According to PBE, an atomically thin sheet of WV2MoO10 has a magnetization M of 0.14 μ_B/atom.
According to PBE, Hf2SiGeO8 [Pmmm] has a theoretical direct band gap of 1.571 eV.
According to LDA, Pb2ZrTiO6 [#25] (biaxially strained by +1% in the (100) plane) has a strain energy per atom of 1.784 meV/atom and a half-trace of the in-plane stress tensor (compression negative) of 2.087 GPa.
According to PET-MAD-S 1.6 (machine-learned potential), Na5AgF6 [P2/m] (+2.4% uniaxial strain along [100]) has a strain energy per atom of 1.456 meV/atom and a stress along the uniaxial loading direction (positive for tension) of 1.557 GPa.
According to HSEsol, InSc2AlN4 [P-4m2] has a theoretical VBM–CBM gap of 2.82 eV.
At the LDA level, Ti2Si3C5 [#156] (uniaxial strain ε = -1% along [0001]) shows a V/N of 11.0 A^3/atom.
At the HSEsol level, BaAgAs [P63/mmc] (+1.5% biaxial strain in the (10-10) plane) shows a theoretical VBM–CBM gap of 0.42 eV.
According to PBE, an atomically thin sheet of ZrSnS4 (-1% in-plane uniaxial strain perpendicular to the shortest lattice vector) has a min. optical phonon freq. at Γ (imag. as negative) of 29.98 cm-1.
At the PBE level, ordered Ge0.25Si0.75 [#156] (biaxially strained by +1.2% in the (0001) plane) shows a theoretical direct band gap of 0.309 eV.
According to SevenNet-0 (machine-learned potential), Ba3O2Se [#139] has a formation enthalpy of -2.21 eV per atom.
At the PBEsol level, TiMoN2 [#164] shows a cell parameter a of 2.833 Å, a unit-cell parameter c of 5.531 Å, a density ρ of 7.421 g cm⁻³ and an average nearest-neighbor distance of 2.128 Å.
At the PBE level, a sheet of C (+1.2% uniaxial strain in its plane, at right angles to a shortest lattice vector) shows a theoretical VBM–CBM gap of 0.00 eV.
At the r²SCAN level, ordered GaP0.5As0.5 [#31] (at the lattice parameters of In2PAs) shows a modulus of rigidity (Hill average) of 33.73 GPa, a VRH Young's modulus of 65.67 GPa, a longitudinal wave speed cL in a polycrystal of 4.181 km s⁻¹, a polycrystalline transverse sound velocity of 2.995 km s⁻¹ and a ΘD (elastic) of 321.3 K.
In the lab, GeTe (R3m) shows a transverse speed of sound of 1.8 km/s (polycrystal, resonant ultrasound spectroscopy) and a Debye temperature of 166 K (calorimetric, low-temperature limit). According to PBEsol, cubic GeTe [Fm-3m] has a polycrystalline transverse sound velocity of 2.665 km s⁻¹ and a ΘD (elastic) of 291.6 K.
According to PBEsol, LiVF3 [#148] has a largest local spin magnetic moment μ_spin of 1.876 μB.
In experiments on CrF2 (P21/c), a = 3.513, b = 4.713, c = 5.565 Å (293 K, powder XRD, on the paper's own axes). In experiments on unstrained CrF2 (monoclinic, P21/c), the density is 3.79 g/cm³. According to PBE+D3(BJ), CrF2 [P21/c] (+2.4% biaxial strain in the (100) plane) has a cell parameter a of 3.557 Å, a length of lattice vector b of 4.783 Å, a unit-cell parameter c of 5.645 Å, a density ρ of 3.717 g cm⁻³, an average nearest-neighbor distance of 1.992 Å and a smallest first-neighbour distance of fluorine of 1.992 Å.
According to PBEsol, Pb3Sn3S5Se [#8] (biaxially strained by -3% in the (001) plane) has a cell parameter a of 13.37 Å, a length of lattice vector b of 4.019 Å, a unit-cell parameter c of 11.80 Å, a density ρ of 6.870 g cm⁻³ and an εzz (z normal to the (001) plane) of 3.333 %.
At the HSE06 level, VNbO4 [#65] (at the lattice parameters of TaNbO4) shows a magnetization M of 0.33 μ_B/atom.
Measurements on FeSO4 (α, CrVO4 type, Cmcm) find a density of 3.65 g/cm³ (powder, X-ray density). At the PBE level, α-FeSO4 (opposite spins on successive (001) layers) shows a density ρ of 3.485 g cm⁻³ and an average nearest-neighbor distance of 1.581 Å.
Experimentally, InAs (Fm-3m) has a bulk modulus of 40.6 GPa (6-coordinate, high-pressure phase). According to PET-MAD-S 1.6 (machine-learned potential), rock-salt InAs [#225] has a bulk modulus B0 of 62 GPa.
At the PBEsol level, MgAl2 [#227] (biaxially strained by +0.75% in the (001) plane) (remark: without LO-TO splitting) shows a top zone-centre optical mode of 435 cm-1.
At the PBEsol level, WTi3O8 [#21] (biaxially strained by -3% in the (010) plane) shows a distance from O to its farthest first-shell neighbor of 2.051 Å and an εzz (z normal to the (010) plane) of 5.756 %.
According to Stillinger-Weber (force field), Zn5S4Te [I-4m2] (-3% biaxial strain in the (001) plane) has a strain energy per atom of 14.70 meV/atom and a half-trace of the in-plane stress tensor (compression negative) of -3.388 GPa.
At the r²SCAN level, an atomically thin sheet of In3Ga3Se4Te2 shows an electron affinity (EA) of 4.18 eV.